DFT results

At the optB88-vdW level, a sheet of HfZrSe3Te (P21/m) (2 layers) shows a work function Φ of 5.25 eV.
According to PBE, an O1-lithium titanium disulfide(10-10) slab (thickness t = 8.8 Å) has a work function Φ of 4.72 eV.
At the PBEsol level, the (110) surface of Cu3Zn (Pmmm) (8.4 Å film) shows a work function Φ of 4.92 eV.
According to HSEsol, a (010)-oriented film of ordered Sn0.5Si0.5O2 (~10 Å thick ({110} of the parent tetragonal lattice), outermost O replaced by S) (remark: doubtful: this k-mesh is coarse for a metal) has a work function Φ of 5.89 eV.
According to PBE, the (010) surface of Pd2GeSi (Pmc21) (12.6 Å film) has a work function Φ of 4.33 eV.
According to PBE, a Ga2Co(001) slab (P4/mmm, tetragonal) (thickness t = 22.8 Å) has a work function Φ of 4.17 eV.
At the PBE level, an Al4Ti(11-20) slab (R-3m, rhombohedral) (thickness t = 4.4 Å) shows a work function Φ of 3.96 eV.
At the PBE level, a sheet of CoI2 shows a work function Φ of 5.39 eV.
According to AM05, a (001) film of NiH (about 7 Å thick, with V for the outermost Ni) has a work function Φ of 4.13 eV.
According to PBEsol, a Co3Ta(0001) slab (R-3m, rhombohedral) (thickness t = 16.4 Å) has a work function Φ of 5.01 eV.
At the PBE+D3 level, the (10-10) surface of KBiS2 (R-3m) (3.6 Å film) shows a work function Φ of 3.73 eV.
According to PBEsol, a RuMnLaSi2(100) slab (I-4m2, tetragonal) (thickness t = 8.1 Å) has a work function Φ of 3.94 eV.
According to r2SCAN, the point defect Sc(Zr) (site 1 of 2) in a sheet of TaZr2HfS8 (substitution level 1/4) has a work function Φ of 5.33 eV.
At the WC level, an ordered Ta0.25Nb0.75(110) slab (Fm-3m, cubic) (thickness t = 7.0 Å) shows a work function Φ of 4.99 eV.
At the PBEsol level, the (111) surface of Pd (Fm-3m) (9.0 Å film) shows a work function Φ of 5.41 eV. As measured, it has a work function of 5.67 eV ((111) face, from a review of measurements).
At the HSE06 level, a sheet of C (R-3m) (5 layers) (remark: doubtful) shows a work function Φ of 4.36 eV. When C (graphene monolayer, P63/mmc) is measured, the work function is 4.4 eV (monolayer, UPS).
At the rev-vdW-DF2 level, a BiPdHf(110) slab (I4mm, tetragonal) (thickness t = 14.3 Å) shows a work function Φ of 4.16 eV.
At the r²SCAN+D3(BJ) level, a 2D sheet of Nb2ZrHf2S10 (Cm, monoclinic) (1L) shows a work function Φ of 5.81 eV.
According to LDA, a dhcp aluminum(0001) slab (thickness t = 7.1 Å) has a work function Φ of 4.12 eV. Experiment gives Al (fcc, Fm-3m) a work function of 4.08 eV.
At the PBEsol level, a (11-20) film of CoCu (about 7 Å thick) shows a work function Φ of 4.54 eV.
At the LDA level, the (010) surface of MnNiP (Pnma) (3.4 Å film) shows a work function Φ of 4.48 eV.
At the PBE level, a rock-salt scandium antimonide(001) slab (Fm-3m, cubic) (thickness t = 14.7 Å) shows a work function Φ of 4.29 eV.
According to PBE, the point defect P(S) (site 1 of 3) in a sheet of ZrHfS3Se (16.7% P-doped) has a work function Φ of 6.17 eV.
According to PBE, the (100) surface of Nb3B2 (P4/mbm) (12.3 Å film) has a work function Φ of 3.45 eV. In experiments on Nb3B2 (P4/mbm), the work function is 3.37 eV (298 K).